Crystal  Symmetry  System  Theory  Result  experiment
BePbHgSe3  Cm  on the lattice of BeCdHgSe3  LDA  theoretical smallest direct gap 1.508 eV  -
MgNb2O6  P-31m  lattice fixed to that of MgV2O6  HSE12  theoretical smallest direct gap 5.278 eV  unstrained MgNb2O6 (Pbcn): optical gap 4.2 eV (single crystal, 15 K, optical absorption edge)
LiAgIn2Se4  I-4  biaxially strained by +1% in the (100) plane  PBE0  theoretical smallest direct gap 2.390 eV  -
ordered Mg0.25Hg0.75Se0.5Te0.5  Cmm2  lattice fixed to that of MgCd3Se2Te2  r2SCAN0  theoretical smallest direct gap 1.507 eV; optical transition energy (median) 5.051 eV  -
K2SrTa2O7  I4/mmm  -1% uniaxial deformation along [110]  rev-vdW-DF2  theoretical smallest direct gap 2.731 eV  -
C4H6I2N2Zn  Cmcm  P = 4 GPa  r2SCAN+D3(BJ)  theoretical smallest direct gap 3.747 eV  -
C22H18Cl2N2Pd  P-1  -  MN15  theoretical smallest direct gap 5.723 eV  -
BaNa2GeSSe3  Cm  biaxially strained by -1% in the (001) plane  r2SCAN  theoretical smallest direct gap 2.106 eV  -
Al3P2As  P3m1  at 4 GPa  B3PW91  theoretical smallest direct gap 3.738 eV  -
ordered PbZr0.5Ti0.5O3  P4/mmm  -  GW (G0W0@r2SCAN)  theoretical smallest direct gap 2.944 eV; optical transition energy (median) 7.169 eV  -
LiSr2AuO4  P4/mmm  biaxially strained by +1% in the (001) plane  HSE06  theoretical smallest direct gap 2.996 eV; directional harmonic mean hole mass ⟨1/m_h*⟩⁻¹ 1.355 m0; energy difference ΔE with respect to the unstrained lattice 2.177 meV per atom; average in-plane stress (σ_xx + σ_yy)/2 (tensile > 0) 2.728 GPa  -
BaSrCa2P2O  I4mm  -  r2SCAN  theoretical smallest direct gap 1.138 eV  -